Calculated properties

CdAlCl4 in P-1 by r2SCAN+D3(BJ) → lattice parameter a 6.419 Å, b 6.452 Å, lattice parameter c 9.303 Å, density ρ 2.871 g/cc, average nearest-neighbor distance ⟨dNN⟩ 2.219 Å, average distance d_avg from Cd to the 4 nearest atoms 2.674 Å; vs experimental value: b = 6.555 Å (single crystal, single-crystal structure determination, on the paper's own axes)
ordered Ba0.5Sr0.5Te in P4/mmm, -1% uniaxial strain along [001] by r2SCAN → lattice parameter a 4.886 Å, lattice parameter c 6.832 Å, density ρ 4.888 g/cc, average nearest-neighbor distance ⟨dNN⟩ 3.416 Å, min. Sr–1NN distance 3.416 Å, maximum first-shell Sr–neighbour separation r_max 3.455 Å
Al5N2P2Sb in R3m, +1.5% uniaxial strain along [11-20] by r2SCAN → lattice parameter a 3.594 Å, lattice parameter c 46.29 Å, density ρ 3.300 g/cc, average nearest-neighbor distance ⟨dNN⟩ 2.113 Å, min. Al–1NN distance 1.860 Å, maximum first-shell Al–neighbour separation r_max 2.355 Å
Ge3S5Se in Cm, +1% biaxial strain in the (001) plane by r2SCAN+rVV10 → lattice parameter a 13.46 Å, b 3.480 Å, lattice parameter c 8.375 Å, density ρ 4.085 g/cc, average nearest-neighbor distance ⟨dNN⟩ 2.406 Å, min. Se–1NN distance 2.519 Å
SrInB2O6 in R-3 by r2SCAN → lattice parameter a 5.005 Å, lattice parameter c 17.29 Å, density ρ 4.251 g/cc, average nearest-neighbor distance ⟨dNN⟩ 1.562 Å
TeO3 in Pnma by PBEsol → lattice parameter a 5.220 Å, b 7.286 Å, lattice parameter c 5.033 Å, density ρ 6.093 g/cc, average nearest-neighbor distance ⟨dNN⟩ 1.927 Å; vs experimental value: TeO3 (R-3c): density = 5.1 g/cm³
HfZrS2Se2 in Cm, +2% uniaxial strain along [010] by HSE06+D3 → lattice parameter a 13.82 Å, b 3.772 Å, lattice parameter c 6.374 Å, density ρ 5.513 g/cc, average nearest-neighbor distance ⟨dNN⟩ 2.579 Å, min. S–1NN distance 2.523 Å
Sn5Si3 in Cm by r2SCAN → lattice parameter a 14.42 Å, b 4.344 Å, lattice parameter c 7.542 Å, density ρ 4.836 g/cc, average nearest-neighbor distance ⟨dNN⟩ 2.626 Å, lattice parameter β (conventional cell) 99.95 degrees
ordered MgSe0.5Te0.5 in P3m1 by r2SCAN → lattice parameter a 4.391 Å, lattice parameter c 7.136 Å, density ρ 3.556 g/cc, average nearest-neighbor distance ⟨dNN⟩ 2.631 Å
CsRbK2I4 in P2/m, at 4 GPa by r2SCAN → lattice parameter a 8.306 Å, b 4.727 Å, lattice parameter c 8.603 Å, density ρ 4.162 g/cc, average nearest-neighbor distance ⟨dNN⟩ 3.357 Å, min. Cs–1NN distance 3.561 Å
MoPt2Au2 in P-3m1 by r2SCAN → lattice parameter a 2.811 Å, lattice parameter c 11.87 Å, density ρ 18.00 g/cc, average nearest-neighbor distance ⟨dNN⟩ 2.758 Å, min. Au–1NN distance 2.811 Å, maximum first-shell Au–neighbour separation r_max 3.034 Å
BaAl2O4 in P6322, +0.75% uniaxial strain along [1-100] by HSE06 → lattice parameter a 5.234 Å, lattice parameter c 8.877 Å, density ρ 4.048 g/cc, average nearest-neighbor distance ⟨dNN⟩ 1.909 Å, min. Ba–1NN distance 2.889 Å, maximum first-shell Ba–neighbour separation r_max 3.030 Å; vs experimental value: unstrained BaAl2O4 (P63): density = 3.99 g/cm³; unstrained BaAl2O4 (P6322): a = 5.224, c = 8.777 Å (diffraction)
CdZnSn2As4 in I-4, at 6 GPa by r2SCAN → lattice parameter a 5.826 Å, lattice parameter c 11.61 Å, density ρ 6.026 g/cc, average nearest-neighbor distance ⟨dNN⟩ 2.461 Å, min. Sn–1NN distance 2.555 Å, maximum first-shell Sn–neighbour separation r_max 2.569 Å
ordered NiGa0.5Al0.5 in P6_3/mmc by r2SCAN → lattice parameter a 3.962 Å, lattice parameter c 7.453 Å, density ρ 7.018 g/cc, average nearest-neighbor distance ⟨dNN⟩ 2.407 Å
PbZrO3 in P2_1/m, at 16 GPa by r2SCAN → lattice parameter a 5.422 Å, b 3.361 Å, lattice parameter c 6.887 Å, density ρ 9.213 g/cc, average nearest-neighbor distance ⟨dNN⟩ 2.110 Å, min. Zr–1NN distance 2.061 Å; vs experimental value: PbZrO3 (Pbam) at ambient pressure: density = 8.3 g/cm³
Cd2Zn3O5 in I-4m2 by r2SCAN → lattice parameter a 3.334 Å, lattice parameter c 24.14 Å, density ρ 6.199 g/cc, average nearest-neighbor distance ⟨dNN⟩ 2.022 Å
Lu2TiCo3 in P2/m by PBEsol → lattice parameter a 4.431 Å, b 3.082 Å, lattice parameter c 7.032 Å, density ρ 10.47 g/cc, average nearest-neighbor distance ⟨dNN⟩ 2.585 Å, average distance d_avg from Lu to the 14 nearest atoms 2.922 Å
YVB4 in P6/mmm by r2SCAN → lattice parameter a 3.086 Å, lattice parameter c 7.024 Å, density ρ 5.249 g/cc, average nearest-neighbor distance ⟨dNN⟩ 2.024 Å
ordered ZnS0.4Se0.6 in I-4m2 by r2SCAN → lattice parameter a 3.930 Å, lattice parameter c 27.75 Å, density ρ 4.867 g/cc, average nearest-neighbor distance ⟨dNN⟩ 2.389 Å
Pb2HfZrO6 in P1, at 6 GPa by PBEsol → lattice parameter a 4.104 Å, b 5.725 Å, lattice parameter c 5.767 Å, density ρ 9.559 g/cc, min. Zr–1NN distance 2.005 Å, maximum first-shell Zr–neighbour separation r_max 2.158 Å
Pb2Sb2O4BrCl in Amm2, -1.6% uniaxial strain along [001] by r2SCAN → lattice parameter a 5.495 Å, b 5.688 Å, lattice parameter c 12.41 Å, density ρ 7.165 g/cc, average nearest-neighbor distance ⟨dNN⟩ 2.404 Å, min. Cl–1NN distance 3.155 Å
TaW2C2 in C2/m by PBEsol → lattice parameter a 5.266 Å, b 3.038 Å, lattice parameter c 7.555 Å, density ρ 16.17 g/cc, average nearest-neighbor distance ⟨dNN⟩ 2.132 Å, average distance d_avg from W to the 3 nearest atoms 2.114 Å
SrPtSn2Si in I4mm by r2SCAN → lattice parameter a 4.669 Å, lattice parameter c 10.74 Å, density ρ 7.779 g/cc, average nearest-neighbor distance ⟨dNN⟩ 2.695 Å
MoN2F4 in P-1, at 1 GPa by r2SCAN+rVV10 → lattice parameter a 3.255 Å, b 4.371 Å, lattice parameter c 7.286 Å, density ρ 3.232 g/cc, average nearest-neighbor distance ⟨dNN⟩ 1.685 Å, min. N–1NN distance 1.093 Å
MgCdHg3S5 in R3m by r2SCAN → lattice parameter a 4.153 Å, lattice parameter c 50.63 Å, density ρ 5.920 g/cc, average nearest-neighbor distance ⟨dNN⟩ 2.525 Å, min. Mg–1NN distance 2.451 Å, maximum first-shell Mg–neighbour separation r_max 2.490 Å
YHfAl in P4/nmm by r2SCAN → lattice parameter a 4.303 Å, lattice parameter c 7.969 Å, density ρ 6.625 g/cc, average nearest-neighbor distance ⟨dNN⟩ 2.997 Å
In2Ga2S2TeSe in Pm by PBEsol (remark: doubtful) → lattice parameter a 4.692 Å
CuAl2-type FeGe2, at 3 GPa by r2SCAN → lattice parameter a 5.860 Å, lattice parameter c 4.869 Å, density ρ 7.989 g/cc, average nearest-neighbor distance ⟨dNN⟩ 2.498 Å, min. Ge–1NN distance 2.529 Å, maximum first-shell Ge–neighbour separation r_max 3.135 Å; vs experimental value: FeGe2 (I4/mcm) at ambient pressure: a = 5.899, c = 4.941 Å (diffraction); FeGe2 (tetragonal, I4/mcm) at ambient pressure: density = 7.7 g/cm³
VRu2Zn in P4/mmm, at 8 GPa by r2SCAN → lattice parameter a 2.962 Å, lattice parameter c 5.875 Å, density ρ 10.26 g/cc, average nearest-neighbor distance ⟨dNN⟩ 2.548 Å, min. Ru–1NN distance 2.538 Å, maximum first-shell Ru–neighbour separation r_max 3.010 Å
LaPt2Sn2 in I4/mmm by r2SCAN → lattice parameter a 4.609 Å, lattice parameter c 10.75 Å, density ρ 11.15 g/cc, average nearest-neighbor distance ⟨dNN⟩ 2.841 Å
TiAsTe in C2/m by r2SCAN → lattice parameter a 6.380 Å, b 12.86 Å, lattice parameter c 3.595 Å, density ρ 6.825 g/cc, average nearest-neighbor distance ⟨dNN⟩ 2.720 Å, average distance d_avg from Te to the 4 nearest atoms 2.870 Å
ordered Sn0.25Ge0.75 in R3m by r2SCAN → lattice parameter a 4.180 Å, lattice parameter c 20.50 Å, density ρ 5.403 g/cc, average nearest-neighbor distance ⟨dNN⟩ 2.510 Å, min. Ge–1NN distance 2.456 Å, maximum first-shell Ge–neighbour separation r_max 2.654 Å